compound & space group & system & method & remark & result & lab value \\
\hline
VMn$_{2}$CoO$_{6}$ & R3 & - & DFT-HSE06 & doubtful & net moment 0.00 μB/atom & - \\
Co$_{6}$Ti$_{2}$B & Fm$\bar{3}$m & - & MACE-MPA-0 (machine-learned potential) & - & shear modulus (Hill average) 79.34 GPa; Young's modulus (Hill average) 207.7 GPa; elastic constant C11 268.0 GPa; elastic constant C12 137.4 GPa; elastic constant C44 90.40 GPa; Poisson's ratio (Hill average) 0.309 & - \\
CoZrLiSi & P$\bar{4}$3m & - & MACE-MPA-0 (machine-learned potential) & - & energy of formation -0.41 eV/atom & - \\
Ga$_{2}$SrP$_{2}$ & P6$_{3}$/mmc & - & PET-OMat-S (machine-learned potential) & - & elastic constant C44 44.75 GPa; Poisson's ratio (Hill average) 0.201; longitudinal speed of sound in a polycrystal 5.346 km/s; transverse speed of sound in a polycrystal 3.271 km/s; elastic Debye temperature 378.7 K & - \\
Ba2IrZnO6 & Fm-3m & - & SCAN+rVV10 & - & volume 13.1 Å³/atom & - \\
Ga$_{2}$ZnPt$_{2}$ & P$\bar{3}$m1 & - & TM & - & energy of formation -0.55 eV/atom & - \\
monoclinic Mg₄SSeTe₂ & #12 & - & DFT-PBEsol & - & energy of formation -1.05 eV/atom & - \\
PdMnP & Pmmn & +−+− spin arrangement & DFT-r2SCAN & - & largest spin moment on one atom 2.134 μB & - \\
Sc6TeSe4 & C2/m & - & DFT-PBEsol & - & lowest optical phonon at the zone centre (negative if imaginary) 51.12 cm⁻¹ & - \\
caesium lead bromide (CsPbBr$_{3}$) & P4/mbm & - & revTPSS & - & volume 41.1 Å³/atom & CsPbBr3 (Pnma): volume = 39.66 Å³/atom (293 K, diffraction) \\
AsTe2 & R-3m & - & rVV10 & - & density of states within about 0.2 eV of the Fermi level 0.880 states/eV per atom & - \\
Sn$_{3}$Cu$_{5}$Ni$_{4}$ & P3m1 & - & DFT-PBEsol & - & energy of formation -0.07 eV/atom & - \\
ZrScP$_{2}$ & P4/mmm & - & DFT-PBEsol & without LO-TO splitting & top optical phonon 356 cm-1 & - \\
TiSi$_{3}$O$_{8}$ & Cmmm & - & DFT-HSE06 & - & computed band gap 3.62 eV & - \\
SrBa$_{3}$Ge$_{2}$O$_{6}$ & P$\bar{3}$m1 & - & SevenNet-0 (machine-learned potential) & - & lowest optical phonon at the zone centre (negative if imaginary) -103.9 cm⁻¹ & - \\
SnMg$_{3}$Se$_{2}$Te$_{2}$ & R3m & +2.4% (11$\bar{2}$0) biaxial strain & DFT-r2SCAN & - & mean electron mass 0.26 m_e & - \\
LiBrI6 & R-3m & - & DFT-PBEsol & - & density 4.018 g/cm³; mean distance to the nearest neighbour 2.845 Å; lattice constant a 12.43 Å; lattice constant c 7.866 Å; mean distance from the Li site to its 6 nearest neighbours 3.190 Å & - \\
GaMnAu$_{4}$ & Cmmm & - & MACE-MPA-0 (machine-learned potential) & without LO-TO splitting & top optical phonon 184 cm-1 & - \\
Al$_{7}$As$_{5}$Sb$_{2}$ & R3m & - & DFT-r2SCAN & - & hole mass (harmonic mean over directions) 0.308 m_e & - \\
MgPd3Cu2 & P-3m1 & - & DFT-PBEsol & without LO-TO splitting & top optical phonon 311 cm-1 & - \\
Zn$_{2}$Ba$_{4}$PNAs$_{2}$ & Pm & -1.5% (001) biaxial strain & DFT-HSE06 & - & computed smallest direct gap 1.115 eV & - \\
Al$_{2}$Co$_{2}$IrFeTi$_{2}$ & P$\bar{4}$m2 & - & SevenNet-l3i5 (machine-learned potential) & - & volume 12.9 Å³/atom & - \\
BaSiSe$_{3}$ & C2/m & - & PBEsol+D3(BJ) & - & computed smallest direct gap 2.348 eV & - \\
NiPtZr$_{2}$Si$_{4}$ & Cmc2$_{1}$ & - & DFT-r2SCAN & - & lattice constant a 6.050 Å; lattice constant b 13.78 Å; lattice constant c 6.057 Å; density 7.217 g/cm³; mean distance to the nearest neighbour 2.484 Å; shortest distance from Si to its first shell of neighbours 2.379 Å & - \\
Ga5N3P2 & R3m & +1.5% biaxial strain in the (0001) plane & DFT-r2SCAN & - & volume 15.0 Å³/atom & - \\
C$_{10}$H$_{6}$F$_{6}$N$_{2}$O$_{2}$ & P$\bar{1}$ & at p = 2 GPa & revM11 & - & computed band gap 9.03 eV & - \\
RuTiBaO$_{6}$ & P312 & - & PBEsol+DMFT & - & largest lasting moment of a d shell in the paramagnet 1.473 μB; largest instantaneous moment of a d shell 2.117 μB & - \\
MnCu4S5 & I-4 & - & BEEF-vdW & doubtful: the smearing may have much effect on the result & net moment 0.11 μB/atom & - \\
rock-salt TaC & Fm-3m & - & SCAN & - & density of states within about 0.2 eV of the Fermi level 0.298 states/eV per atom; mean Fermi velocity 10.04 10⁵ m/s & - \\
ThSi2-type YSi2 & I41/amd & - & DFT-r2SCAN & - & density of states within about 0.2 eV of the Fermi level 0.404 states/eV per atom & - \\
B3 beryllium telluride & - & shear strain of +2.25% between the [110] and [001] directions & DFT-HSE06 & - & computed smallest direct gap 4.222 eV; energy relative to the unstrained cell 1.885 meV/atom; shear stress 1.204 GPa & unstrained BeTe (F-43m): smallest direct gap = 4.1 eV (298 K) \\
CaCrBr6 & R-3 & - & DFT-PBEsol & - & net moment 0.25 μB/atom & - \\